Ga2NP (R3m), (11-20) surface, 3.5 Å film / PBE+D4 / ionization energy: 5.70 eV
HfTiN2(110) (P4/mmm), 8.8 Å thin film / DFT (PBEsol) / mean distance to the nearest neighbour: 2.101 Å / distance between the film's outermost nuclei: 6.687 Å / shortest distance between two atoms: 2.001 Å
K2PdCl4 (P4/mmm) / DFT (PBEsol) / volume: 28.5 Å³ per atom; vs experiment: volume 28.77 Å³/atom (diffraction)
LiNbO3-type GaFeO3 / DFT (PBEsol) (remark: not the ground state) / magnetic moment: 0.99 μB per atom; vs experiment: GaFeO3 (orthorhombic Pc2_1n, Pna21): saturation moment per atom 0.09 μB (ceramic, 5 K, vibrating sample magnetometry)
GeSi5(100) (Imm2), H-passivated thin film, t = 7.8 Å / DFT (PBE) / electron affinity: 3.52 eV
Fe3Co2Ni (P4/mmm), neutral Co-on-Ni antisite defect, 24-atom host supercell / DFT (PBEsol) / largest shift of a host atom: 0.018 Å
HfZrTiS6 (R3) / PBE+D3(BJ) / hole mass (harmonic mean over directions): 0.524 m_e
Al2SbAs (P-4m2) / revPBE (remark: doubtful: it includes the strain energy of another functional's geometry) / energy of mixing from AlSb and AlAs in the F-43m structure: 34.89 meV/atom